Computed values

hexagonal MnPtGa
functional: PBE
density of states within about 0.2 eV of the Fermi level: 0.604 states/eV per atom
spin polarisation near the Fermi level: -32.62 %
largest spin moment on one atom: 3.612 μB

CoNiGe2 (space group #31)
functional: r2SCAN
density of states within about 0.2 eV of the Fermi level: 0.343 states/eV per atom

cubic perovskite BaMoO3 (space group Pm-3m)
functional: PBEsol
density of states within about 0.2 eV of the Fermi level: 0.370 states/eV per atom

NiCuAl4 (space group #123), on the lattice of PtCuAl4
functional: PBE
density of states within about 0.2 eV of the Fermi level: 0.362 states/eV per atom

ReC2 (space group #194)
functional: SCAN
density of states within about 0.2 eV of the Fermi level: 0.372 states/eV per atom

Fe2STe (space group P-6m2)
functional: PBE
density of states within about 0.2 eV of the Fermi level: 1.099 states/eV per atom
mean Fermi velocity: 2.359 10⁵ m/s
spin polarisation near the Fermi level: -44.96 %
largest spin moment on one atom: 2.243 μB

YGaSn (space group P-62m)
functional: r2SCAN
density of states within about 0.2 eV of the Fermi level: 0.372 states/eV per atom

L10 CoPt (space group #123)
functional: PBEsol
density of states within about 0.2 eV of the Fermi level: 1.108 states/eV per atom
mean Fermi velocity: 3.874 10⁵ m/s
spin polarisation near the Fermi level: -61.96 %
largest spin moment on one atom: 1.817 μB
energy relative to the CsCl type structure: -192.4 meV/atom
experiment: ordered moment = 1.7 μB (for Co, on a powder)